scheelite-type hafnium silicate (#88), ε_biax = +2.4% in the (110) plane, all other strains zero
functional: DFT-r2SCAN
lowest optical phonon frequency at Γ (imaginary shown as negative): 130.9 1/cm
mean electronic dielectric constant ε∞: 4.045
directionally averaged long-wavelength refractive index: 2.011
expt.: unstrained HfSiO4 (phase not stated): electronic permittivity 3.8

Zr3GeO8 (#215), fixed Zr3SnO8 cell
functional: GW (G0W0 from LDA)
computed smallest direct gap: 5.553 eV

NiCdGa (Amm2)
functional: DFT-PBEsol
lowest optical phonon frequency at Γ (imaginary shown as negative): 51.48 1/cm

ScTiP2 (#166), at 5 GPa
functional: DFT-HSE06
remark: without LO-TO splitting
highest Γ-point phonon frequency: 403 1/cm

WMoGeSi3 (#8)
functional: DFT-HSE06
DOS within ~0.2 eV of EF: 0.053 states/eV per atom

MnCuZn6 (P4/mmm)
functional: DFT-r2SCAN
lowest optical phonon frequency at Γ (imaginary shown as negative): 90.68 1/cm

Zr3PtPd2Al3 (#189)
functional: DFT-r2SCAN
resistivity ρ at 300 K: 101 μΩ·cm

ScInCO (#186)
functional: DFT-PBEsol
ΘD (elastic): 498.9 K

V3C2N (Immm), +1.5% biaxial strain in the (001) plane
functional: DFT-r2SCAN
a-axis lattice constant: 2.964 Å
b-axis length: 4.182 Å
unit cell dimension c: 8.712 Å
density: 5.870 g/cm^3
average nearest-neighbor distance ⟨dNN⟩: 2.052 Å
shortest center-to-vertex distance in the C coordination polyhedron: 2.037 Å

RuPtO4 (#65), biaxial ε∥ = +1.2%, (001) plane
functional: DFT-r2SCAN
remark: without LO-TO splitting
highest Γ-point phonon frequency: 705 1/cm

NbGeAs (#129)
functional: DFT-PBEsol
formation energy: -0.5 eV per atom

BaAgSi (#194)
functional: BLYP
average volume per atom: 30 Å³ per atom

nickel orthosilicate (Ni2SiO4) (#227), biaxial ε∥ = -1.6%, (110) plane
functional: DFT-PBEsol
highest spin moment of any atom: 1.577 μB
energy relative to the unstrained structure: 5.186 meV/atom
⟨σ∥⟩ (tension positive): -5.686 GPa
expt.: unstrained Ni2SiO4 (Pnma): ordered moment 2.03 μB (for Ni, 2 K, neutron powder diffraction)

Mo2Ge (#162)
functional: DFT-HSE06
remark: doubtful: it relaxed to a cell whose proportions differ from the given one's by over 8%; without LO-TO splitting
highest Γ-point phonon frequency: 312 1/cm

SrMg3O4 (#65)
functional: DFT-PBEsol
average volume per atom: 11 Å³ per atom

HfTi2ZrN4 (#156)
functional: DFT-r2SCAN
300 K lattice-scattering resistivity in the basal plane: 42.52 μΩ·cm
phonon-limited resistivity along the c axis at room temperature: 12.76 μΩ·cm
electron-phonon coupling constant λ: 0.489
electron mean free path λ (300 K): 5.862 nm

Sc3Rh2In3 (P-62m)
functional: TM
formation energy: -0.7 eV per atom

AlVO4 (F-43m)
functional: EV93
mean electronic dielectric constant ε∞: 2.504
directionally averaged long-wavelength refractive index: 1.582
optical birefringence (extraordinary minus ordinary): 0.000

SnNi3Ge2 (#191)
functional: DFT-r2SCAN
density: 8.241 g/cm^3
average nearest-neighbor distance ⟨dNN⟩: 2.455 Å
a-axis lattice constant: 5.166 Å
unit cell dimension c: 3.837 Å
average distance from the Ni site to its 10 nearest neighbors: 2.522 Å

LaBiRuAlO6 (#146), at 12 GPa
functional: rev-vdW-DF2
average volume per atom: 11 Å³ per atom

Au2ZnAsS4 (#121)
functional: WC
computed bandgap: 0.0 eV

BaRh2Cu3 (#191)
functional: DFT-r2SCAN
remark: doubtful
average volume per atom: 17 Å³ per atom

Na2MnSnSTe3 (Cm)
functional: vdW-DF
DOS within ~0.2 eV of EF: 0.222 states/eV per atom
spin polarisation near the Fermi level: -7.78 %
highest spin moment of any atom: 3.936 μB

YAsTe (P4/nmm), at 3 GPa
functional: PET-OMat-S (machine-learned potential)
lowest optical phonon frequency at Γ (imaginary shown as negative): -39.24 1/cm